Simulation summary

Calculations on ordered Sn0.5Si0.5O2 (C2221, orthorhombic) with optB88-vdW (remark: doubtful: it includes the strain energy of another functional's geometry) yield a formation energy of -2.05 eV per atom.

With PET-OMAD-S (machine-learned potential), we obtain for delafossite CuInO2 ((0001) plane strained biaxially by +0.75%) an elastic strain energy of 0.917 meV/atom and a mean in-plane stress (negative in compression) of 1.418 GPa.

Calculations on TaVS5 (Amm2) with PBEsol yield a formation energy of -0.51 eV per atom.

With LDA, we obtain for WTiS3Se (P3m1, trigonal) an average volume per atom of 18.0 A^3/atom.

Calculations on a 2D slab of WSeTe with r2SCAN yield a conduction band minimum below the vacuum level of 3.62 eV.

With PET-MAD-S 1.6 (machine-learned potential), we obtain for a 2D slab of TaMoSe4 (+3% in-plane uniaxial strain perpendicular to the shortest lattice vector, other dimensions fixed) (remark: without LO-TO splitting) a top zone-centre optical mode of 310 cm^-1.

With PBE, we obtain for YInGa4Al2N8 (Pm) (+2.4% uniaxial strain along [100]) a harmonic average of the effective mass of holes over crystal directions of 0.857 m_0.

With LDA, we obtain for Cs6OI4 (R-3c, rhombohedral) a CBM effective mass of 0.30 m_0.

With optB88-vdW, we obtain for WMoS2Se2 (P3m1, trigonal) (remark: doubtful: it includes the strain energy of another functional's geometry) a formation energy of -0.79 eV per atom.

With PBE+D3, we obtain for GaAlPSb (Pmm2, orthorhombic) a formation energy of -0.29 eV per atom.

With PBE, we obtain for wurtzite HgSe (P63mc) a Voigt–Reuss–Hill shear modulus of 13.44 GPa, a Young's modulus (Voigt–Reuss–Hill average) of 36.46 GPa, a stiffness matrix element C11 of 61.78 GPa, a stiffness matrix element C12 of 36.69 GPa, a stiffness matrix element C13 of 28.00 GPa and a stiffness matrix element C33 of 71.31 GPa. Experiment gives HgSe (F-43m) a shear modulus of 14.8 GPa (isotropic average of measured elastic constants).

With SevenNet-l3i5 (machine-learned potential), we obtain for ordered Sn0.25Si0.75O2 (Imm2, orthorhombic) a K_0 of 239 GPa.

With PBE, we obtain for BP (F-43m, cubic) (lattice parameters set to BAs values) a total (electronic + ionic) dielectric constant of 9.4. Measurements on unstrained BP (cubic, F-43m) find a static permittivity of 11 (298 K).

With LDA, we obtain for columbite TiO2 (remark: without LO-TO splitting) a top zone-centre optical mode of 823 cm^-1. In experiments on TiO2 (rutile, P42/mnm), the highest zone-centre phonon is 826 cm⁻¹ (single crystal, B2g mode).

With PBEsol, we obtain for MnNi2Al (Fm-3m) (+1.5% uniaxial strain along [001]) an average volume per atom of 11.7 A^3/atom.

Calculations on Mn2Co2PdNi3 (Pmm2, orthorhombic) with WC yield an average volume per atom of 11.4 A^3/atom.

Calculations on BaWO4 (I41/a, tetragonal) (pressurized to 6 GPa) with r2SCAN yield a CBM effective mass of 1.69 m_0.

Calculations on WSTe (R3m) with revTPSS (remark: doubtful: it includes the strain energy of another functional's geometry) yield a formation energy of -0.22 eV per atom.

Calculations on a 2D slab of GeBi2SeTe3 with PBE0@PBE yield a computed energy band gap of 1.86 eV.

Calculations on MoAg (Cmmm) (-2.4% uniaxial strain along [100]) with PBEsol yield an average volume per atom of 15.8 A^3/atom.

With LDA, we obtain for Co7Ru (Im-3m, cubic) a density of states within about 0.2 eV of the Fermi energy of 1.783 states/eV per atom, a spin polarisation of the electronic states near the Fermi level of -53.79 % and a largest on-site spin moment of 1.605 μ_B.

Calculations on BiAlO3 (R3m, rhombohedral) ((0001) plane strained biaxially by +2.4%) with revPBE yield an elastic strain energy of 12.94 meV/atom and a mean in-plane stress (negative in compression) of 6.936 GPa.

Calculations on Ga5N2As3 (C2, monoclinic) with PBEsol yield a lattice parameter a of 11.41 angstrom, a cell length b of 5.180 angstrom, a c of 8.124 angstrom, a theoretical density of 5.783 g/cm3, an average nearest-neighbour interatomic distance of 2.117 angstrom and an angle between the a and c axes of the conventional cell of 134.0 deg.

With PBE, we obtain for Sc2YAlO6 (R3, rhombohedral) a formation energy of -3.36 eV per atom.

Calculations on Au9InSn2 (P2, monoclinic) with WC yield a density of states within about 0.4 eV of the Fermi energy of 0.293 states/eV per atom.

Calculations on TiSO5 (Pnma, orthorhombic) (uniaxial [010] strain of -1%) with CHGNet 0.3.0 (machine-learned potential) yield an elastic strain energy of 0.428 meV/atom and a uniaxial stress (tension positive) of -0.979 GPa.

Calculations on MgCo2O3 (P3m1, trigonal) with rigid-ion Morse (force field) (remark: not the ground state) yield a stiffness matrix element C44 of 28.05 GPa, a Poisson's ratio from the Hill-averaged bulk and shear moduli of 0.377, a longitudinal acoustic velocity (polycrystalline average) of 6.086 km/s, a shear sound speed (polycrystalline) of 2.706 km/s and a Θ_D (elastic) of 396.5 K.

With EAM (force field), we obtain for Ni3Au (R-3m, rhombohedral) a K_0 of 132 GPa.

With PBEsol, we obtain for Sn2Co (I4/mcm, tetragonal) a formation energy of -0.15 eV per atom.

With PBEsol, we obtain for InAl5As6 (P3m1, trigonal) a formation energy of -0.38 eV per atom.

With PBEsol, we obtain for ordered Sn1.5Si1.5N4 (Pm, monoclinic) ((010) plane strained biaxially by +2.4%) an average volume per atom of 13.7 A^3/atom.

With HSE06@PBE, we obtain for α-AlF3 a computed direct gap E_g,dir of 10.28 eV. Experiment gives it a band gap of 11.0 eV (approximate value).